Calculated properties

We ran r2SCAN meta-GGA on Ni2Rh3Ir [P4/mmm] and found that its cell volume per atom is 12.9 Å³ per atom.
We ran r2SCAN meta-GGA on tetragonal intermetallic In8GaSn5 [#82] and found that its cell volume per atom is 27.4 Å³ per atom.
We ran r2SCAN meta-GGA on ZrPtAl [P-62m] and found that its cell volume per atom is 17.7 Å³ per atom.
When monoclinic rubidium sodium strontium bromide (RbNaSrBr4) [#11] is calculated with r2SCAN+rVV10, the cell volume per atom is 35.4 Å³ per atom.
We ran r2SCAN meta-GGA on Ba4Sc3UO12 [Im-3m] and found that its cell volume per atom is 14.9 Å³ per atom.
When rhombohedral barium ytterbium manganese oxide (Ba4YbMn3O12) [#166] is calculated with r2SCAN+U, the cell volume per atom is 13.6 Å³ per atom.
We ran r2SCAN meta-GGA on monoclinic calcium bismuth technetium oxide (CaBi2TcO6) [#14] and found that its cell volume per atom is 13.7 Å³ per atom.
We ran r2SCAN meta-GGA on Hf2RhAg3 [P4mm] and found that its cell volume per atom is 17.8 Å³ per atom.
When orthorhombic intermetallic Sr5In2 [#72] is calculated with r2SCAN meta-GGA, the cell volume per atom is 40.4 Å³ per atom.
When monoclinic RbGeAt3 [#11] is calculated with r2SCAN+rVV10, the cell volume per atom is 43.4 Å³ per atom.
When tetragonal intermetallic La2Ni2Ag [#127] is calculated with r2SCAN meta-GGA, the cell volume per atom is 21.7 Å³ per atom.
We ran r2SCAN+rVV10 on monoclinic barium tin arsenide (Ba3Sn2As4) [#14] and found that its cell volume per atom is 32.8 Å³ per atom. Experimentally, it has a volume of 32.65 Å³/atom (diffraction).
We ran r2SCAN+U on trigonal rubidium gallium uranium chloride (RbGaUCl6) [#163] and found that its cell volume per atom is 36.0 Å³ per atom.
When K3PH6 [Cmc21] is calculated with r2SCAN meta-GGA, the cell volume per atom is 18.7 Å³ per atom.
We ran r2SCAN meta-GGA on ZrRuRhPt [Pmmm] and found that its cell volume per atom is 15.5 Å³ per atom.
We ran r2SCAN meta-GGA on monoclinic silver fluoride (Ag5F6) [#12] and found that its cell volume per atom is 15.1 Å³ per atom.
We ran r2SCAN meta-GGA on orthorhombic intermetallic Sc2ZnGa3 [#69] and found that its cell volume per atom is 17.4 Å³ per atom.
We ran r2SCAN meta-GGA on monoclinic intermetallic Y8Pd2Ag [#12] and found that its cell volume per atom is 27.3 Å³ per atom.
When Ba2UOsO8 [P-1] is calculated with r2SCAN meta-GGA, the cell volume per atom is 18.2 Å³ per atom.
We ran r2SCAN meta-GGA on tetragonal scandium titanium gold oxide (Sc2TiAuO) [#123] and found that its cell volume per atom is 15.6 Å³ per atom.
We ran r2SCAN meta-GGA on Mo3Rh2Ir3 [Immm] and found that its cell volume per atom is 14.5 Å³ per atom.
We ran r2SCAN+U on monoclinic cesium chromium fluoride (Cs3CrF6) [#12] and found that its cell volume per atom is 20.8 Å³ per atom.
When orthorhombic uranium iron silicide (U2Fe3Si5) [#72] is calculated with r2SCAN meta-GGA, the cell volume per atom is 15.0 Å³ per atom.
When rhombohedral intermetallic Cu5Ga [#155] is calculated with r2SCAN meta-GGA, the cell volume per atom is 11.9 Å³ per atom.
When rhombohedral intermetallic TiRhIr2Al4 [#166] is calculated with r2SCAN meta-GGA, the cell volume per atom is 13.9 Å³ per atom.
When triclinic C13H13BrO4S [#2] is calculated with r2SCAN+rVV10, the cell volume per atom is 10.2 Å³ per atom.
When Y8SnBi5 [I-4] is calculated with r2SCAN+rVV10, the cell volume per atom is 29.1 Å³ per atom.
When trigonal lithium titanium nitride (Li2TiN2) [#164] is calculated with r2SCAN meta-GGA, the cell volume per atom is 8.7 Å³ per atom.
We ran r2SCAN+rVV10 on monoclinic C3H9ClOPdS [#14] and found that its cell volume per atom is 10.4 Å³ per atom. In experiments on it, the volume is 10.75 Å³/atom (100 K, diffraction).
When monoclinic lithium chromium vanadium oxide (Li2CrV3O8) [#15] is calculated with r2SCAN+U, the cell volume per atom is 10.1 Å³ per atom.
We ran r2SCAN meta-GGA on Sr3Ga2Al4 [P-6m2] and found that its cell volume per atom is 27.2 Å³ per atom.
When triclinic C2H8Cl3CuN [#2] is calculated with r2SCAN+rVV10, the cell volume per atom is 11.4 Å³ per atom.